{"compound": "Sn2GaMgBa", "space_group": "I-4m2", "method": "PET-MAD-S 1.6 (machine-learned potential)", "remark": "without LO-TO splitting", "maximum zone-center phonon frequency (no LO-TO splitting) [1/cm]": 232}
{"compound": "InVTa", "space_group": "Imma", "method": "MACE-MPA-0 (machine-learned potential)", "cell volume per atom [Å³/atom]": 17.6}
{"compound": "ordered GaAs0.5Sb0.5", "space_group": "P3m1", "system": "+2.4% uniaxial strain parallel to [11-20]", "method": "HSE06", "cell volume per atom [Å³/atom]": 26.2}
{"compound": "PtTi5", "space_group": "Cmmm", "method": "PBEsol", "remark": "without LO-TO splitting", "maximum zone-center phonon frequency (no LO-TO splitting) [1/cm]": 281}
{"compound": "ferroelectric sodium nitrite", "system": "5 GPa", "method": "PBEsol+D3", "cell volume per atom [Å³/atom]": 11.3, "experimental value": "NaNO2 (Imm2) at ambient pressure: volume 13.00 Å³/atom (30 K, diffraction)"}
{"compound": "SrO2", "space_group": "Immm", "method": "HSE06", "unit-cell edge length a [Å]": 4.208, "unit-cell edge length b [Å]": 4.450, "lattice parameter c [Å]": 4.907, "calculated density [g cm⁻³]": 4.322, "mean nearest-neighbor separation [Å]": 1.841, "min. O–1NN distance [Å]": 1.480, "experimental value": "SrO2 (tetragonal, I4/mmm): density 4.71 g/cm³ (X-ray density)"}
{"compound": "MgLi2Br4", "space_group": "Cmmm", "system": "[100], [001] shear strain component = +2.25%", "method": "vdW-DF3-opt1", "remark": "without LO-TO splitting", "maximum zone-center phonon frequency (no LO-TO splitting) [1/cm]": 349}
{"compound": "Cu5V", "space_group": "Cmmm", "method": "HISS", "remark": "not the ground state; doubtful: the cell isn't fully relaxed", "net magnetic moment μ [μB/atom]": 0.47}
{"compound": "SnPt2S2Se4", "space_group": "C2", "method": "HSE06+D3(BJ)", "calculated minimum direct band gap [eV]": 0.894, "directionally averaged hole effective mass (harmonic mean) [m0]": 0.399}
{"compound": "Ag2CaSiS3Se", "space_group": "P1", "method": "PBEsol", "E_form [eV atom⁻¹]": -0.79}
{"compound": "Co2RuScC", "space_group": "P4/mmm", "system": "under biaxial strain of +2% in the (001) plane, other dimensions fixed", "method": "r2SCAN", "net magnetic moment μ [μB/atom]": 0.36}
{"compound": "Ga2PdPtTi2", "space_group": "P-6m2", "system": "12 GPa", "method": "r²SCAN-L", "calculated VBM–CBM gap [eV]": 0.00}
{"compound": "Ba2SrMn2O8", "space_group": "R-3m", "method": "r2SCAN", "cell volume per atom [Å³/atom]": 15.1}
{"compound": "brownmillerite Sr2In2O5", "space_group": "Ima2", "system": "+1.6% uniaxial strain along [100], other dimensions held", "method": "r2SCAN", "remark": "without LO-TO splitting", "maximum zone-center phonon frequency (no LO-TO splitting) [1/cm]": 686}
{"compound": "GaIn6LuN8", "space_group": "P3m1", "method": "PET-OMAD-S (machine-learned potential)", "G_Hill [GPa]": 51.15, "isotropic Young's modulus in the Voigt–Reuss–Hill (VRH) scheme [GPa]": 136.2, "elastic modulus C11 [GPa]": 207.6, "elastic modulus C12 [GPa]": 102.6, "elastic modulus C13 [GPa]": 92.49, "elastic modulus C33 [GPa]": 220.6}
{"compound": "CuAg2Mo2", "space_group": "I4mm", "method": "HSE06", "calculated VBM–CBM gap [eV]": 0.00}
{"compound": "AgNi6Sb", "space_group": "P-6m2", "method": "PBEsol", "net magnetic moment μ [μB/atom]": 0.11}
{"compound": "Al4BAs3Sb2", "space_group": "R3m", "method": "HSE12", "remark": "doubtful: the k-mesh, or the interpolation on it, may be too coarse", "calculated VBM–CBM gap [eV]": 0.00}
{"compound": "Sn3Ga3AuCu2Zr3", "space_group": "P-1", "method": "PBEsol", "E_form [eV atom⁻¹]": -0.42}
{"compound": "FeMn2Ta3", "space_group": "P4/mmm", "method": "PBEsol", "remark": "without LO-TO splitting", "maximum zone-center phonon frequency (no LO-TO splitting) [1/cm]": 275}
{"compound": "NiPtMo2", "space_group": "Pmm2", "method": "optPBE-vdW", "density of electronic states g(E) within roughly 0.2 eV on either side of the Fermi level [states/eV per atom]": 0.848, "mean Fermi velocity ⟨v_F⟩ [10⁵ m/s]": 3.260}
{"compound": "Al4AgCuCo4", "space_group": "Pm", "method": "PBEsol+SOC", "net magnetic moment μ [μB/atom]": 0.30}
{"compound": "PdV5", "space_group": "Cmmm", "system": "3 GPa", "method": "HSE06", "density of electronic states g(E) within roughly 0.2 eV on either side of the Fermi level [states/eV per atom]": 0.590}
{"compound": "ordered La2Se0.75S2.25", "space_group": "Pm", "method": "HSE06", "average nearest-neighbor distance around S (CN = 5) [Å]": 2.994, "average nearest-neighbor distance around Se (CN = 5) [Å]": 3.062}